compound & symmetry & system & experimental value & method & remark & result \\
\hline
PdAg3 & - & thin (100)-oriented layer, about 10 Å thick, with Mg for the outermost Pd & - & DFT-PBE & - & electron work function 3.96 eV \\
MoSSe & P3m1, no. 156 & ultrathin sheet, 3 layers & - & r²SCAN+D3(BJ) & - & nearest-neighbor distance averaged over all atoms 2.445 Å; thickness t measured between outermost atomic centres 15.93 Å; mean spacing of neighbouring layers 6.359 Å \\
RbNaS3 & Cmc21 & - & - & MACE-MPA-0+D3(BJ) (machine-learned potential) & - & modulus of rigidity (Hill average) 9.12 GPa; aggregate Young's modulus Y (VRH) 23.93 GPa; highest Γ-point phonon frequency of the simulation cell 455.6 cm⁻¹; polycrystalline Poisson's ratio ν (Hill average) 0.313; v_L (polycrystal) 3.640 km/s; transverse sound velocity v_t of the polycrystalline aggregate 1.901 km/s \\
ordered InGa0.5Al0.5Se3 & R3, no. 146 & - & - & DFT-PBEsol & - & V/N 23.1 Å³ per atom \\
hcp Ir & P63/mmc & (10-10) surface, 14.1 Å film & - & PET-OMat-S (machine-learned potential) & - & surface energy σ 2.21 J/m² \\
nickel monoaluminide & Pmmn, no. 59 & (001)-oriented surface, 15.3 Å film & - & DFT-PBE & - & nearest-neighbor distance averaged over all atoms 2.455 Å; z_max − z_min of the slab's atomic positions 13.56 Å; minimum atomic pair distance r_min 2.440 Å \\
SrBiO2I & Cmcm, no. 63 & - & a = 5.872, b = 13.534, c = 5.736 Å (diffraction, on the paper's own axes) & DFT-r2SCAN & - & unit-cell parameter a 5.906 Å; b 13.70 Å; cell parameter along the c axis 5.765 Å; D_calc 6.487 g/cc; nearest-neighbor distance averaged over all atoms 2.541 Å; minimum atomic pair distance r_min 2.219 Å \\
3R-indium(II) selenide & - & - & a = 4.005, c = 24.96 Å (rhombohedral, X-ray diffraction) & PBE+D3(BJ) & - & unit-cell parameter a 4.039 Å; cell parameter along the c axis 24.90 Å \\
tungsten(IV) sulfide & P63/mmc, no. 194 & ultrathin sheet, 5 layers & WS2 (P63/mmc): band gap = 2.43 eV (film, 1 layer, UPS and inverse photoemission) & PBE+D3(BJ) & - & theoretical band gap 1.01 eV \\
Co2NiSi6 & P-3m1, no. 164 & substitutional Ge on the Si site (Ge_Si) (next to 4 Co), 1 in 24 & - & DFT-PBEsol & - & density of states within about 0.4 eV of the Fermi energy 0.258 states/eV per atom \\
CuAu-ordered copper indium selenide & - & neutral vacancy on the Cu sublattice (V_Cu), 32-atom cell, from the pure elements & - & DFT-r2SCAN & - & E_f 0.46 eV \\
NaCl-type hafnium(IV) carbide & - & (110)-oriented surface, 9.9 Å film & - & DFT-PBE & - & density of states within about 0.2 eV of the Fermi energy 0.310 states/eV per atom \\
Ru3Pt & Imm2, no. 44 & (100)-oriented surface, 5.4 Å film & - & DFT-PBEsol & - & electron work function 4.84 eV \\
ditantalum pentoxide & Cmmm, no. 65 & substitutional N on the O site (N_O) (site 3 of 3), 1 in 20 & - & DFT (LDA) & - & total magnetization of the cell 1.001 μB; maximum site-projected spin moment 0.432 μB \\
SnSiTe & P4/nmm & sheet, 2 layers & - & rVV10 & - & theoretical band gap 0.00 eV \\
ordered Hf1.5Ti0.5CN & P4mm, no. 99 & neutral C on the N site (C_N) (next to 5 Hf and 1 Ti), 32-atom cell & - & DFT-PBE & - & mean outward relaxation of the nearest neighbours around the defect -0.019 Å; largest host-atom relaxation distance 0.050 Å \\
sinoite (disilicon dinitride oxide) & - & (010)-oriented surface, 8.3 Å film & - & DFT-r2SCAN & - & nearest-neighbor distance averaged over all atoms 1.641 Å; z_max − z_min of the slab's atomic positions 6.937 Å; minimum atomic pair distance r_min 1.600 Å \\
LuScP2 & P4/mmm, no. 123 & (110)-oriented surface, 10.9 Å film & - & DFT-PBE & - & electron work function 4.22 eV \\
V2S3Te & P3m1 & - & - & PBE+D3(BJ) & - & unit-cell parameter a 3.232 Å; cell parameter along the c axis 12.04 Å \\
antifluorite dimagnesium germanide & - & substitutional Cu on the Mg site (Cu_Mg), 1 in 32 & - & DFT-r2SCAN & - & unit-cell parameter a 6.348 Å; average bond length at the dopant site (4 nearest neighbors) 2.719 Å; relative change in volume per atom -0.876 % \\
Ag2CuSn & Pm, no. 6 & - & - & DFT-PBEsol & - & V/N 16.8 Å³ per atom \\
ordered PbSnSe2.5S0.5 & - & ultrathin sheet & - & DFT-PBE & doubtful & electron work function 5.94 eV \\
rhombohedral perovskite lanthanum gallium oxide & - & - & volume = 11.91 Å³/atom (diffraction) & DFT-PBE & - & V/N 12.2 Å³ per atom \\
ordered InTe0.75S0.25 & Pm, no. 6 & - & - & RPBE & doubtful: the gap is so narrow that the bands may be inverted & direction-averaged hole mass m_h (harmonic mean) 0.205 m0 \\